Crystal & Space group & System & Theory & Remark & Result & experiment \\
\hline
tetragonal Na2RbPS4 & I-42m & - & HSE06 hybrid DFT & - & average electron effective mass 0.70 m₀ & - \\
hexagonal silver aluminium oxide & P63/mmc & - & r2SCAN+D3(BJ)-ATM & without LO-TO splitting & highest Γ-point phonon frequency 813 cm-1 & AgAlO2 (3-layer polytype, R-3m): highest zone-centre phonon = 711 cm⁻¹ (powder, Raman) \\
alpha-mercury(II) sulfide & - & ε_biax = -1.5% in the (10-10) plane & MACE-MPA-0+D3(BJ) (machine-learned potential) & - & mean atomic volume 23.5 A^3/atom & unstrained HgS (P3221): volume = 23.55 Å³/atom (diffraction) \\
Al2CO & P-4m2 & +2% biaxial strain in the (001) plane & HSE06 hybrid DFT & - & calculated energy gap 2.28 eV & - \\
MgCaZn3O5 & Imm2 & - & DFT-LDA & - & hole effective mass (harmonic mean over directions) 1.951 m₀ & - \\
rhombohedral LiLaNCl & R3m & - & AM05 & - & mean atomic volume 20.3 A^3/atom & - \\
monoclinic Mg2ZnC3N6 & C2/m & pressurized to 16 GPa & HSEsol & - & calculated minimum direct band gap 4.961 eV & - \\
monoclinic ordered EuS0.25Te0.75 & C2/m & - & HSE06 hybrid DFT & - & mean atomic volume 33.8 A^3/atom & - \\
D022 zirconium trialuminide & - & - & OFR2 & - & DOS within ~0.2 eV of EF 0.340 states/eV per atom; average Fermi velocity 6.004 10⁵ m/s & - \\
rhombohedral Sr2LaTaO6 & R-3 & - & r2SCAN meta-GGA & - & ΔEf -3.36 eV/atom & - \\
rhombohedral Pb3Sn2SeTe4 & R-3m & ε_biax = -0.8% in the (11-20) plane & GGA-PBEsol & - & mean atomic volume 31.1 A^3/atom & - \\
Ta2VCo2Cu & C2/m & - & HSEsol & - & wavenumber of the lowest-lying optical phonon at the Brillouin zone centre (negative if imaginary) 74.68 cm-1 & - \\
rhombohedral Mn3Fe5 & R32 & - & r2SCAN meta-GGA & without LO-TO splitting & highest Γ-point phonon frequency 371 cm-1 & - \\
trigonal In2PBi & P3m1 & - & r2SCAN meta-GGA & - & ΔEf -0.13 eV/atom & - \\
ZrPt2S2Se4 & C2/m & - & r2SCAN+D3(BJ) & - & mean atomic volume 21.9 A^3/atom & - \\
tetragonal MnIr3 & P4/mmm & - & PBEsol+DMFT & not the ground state & largest local d moment surviving at long times in the paramagnet 1.676 Bohr magnetons; largest instantaneous d-shell magnetic moment 2.583 Bohr magnetons; quasiparticle mass enhancement 2.390 & - \\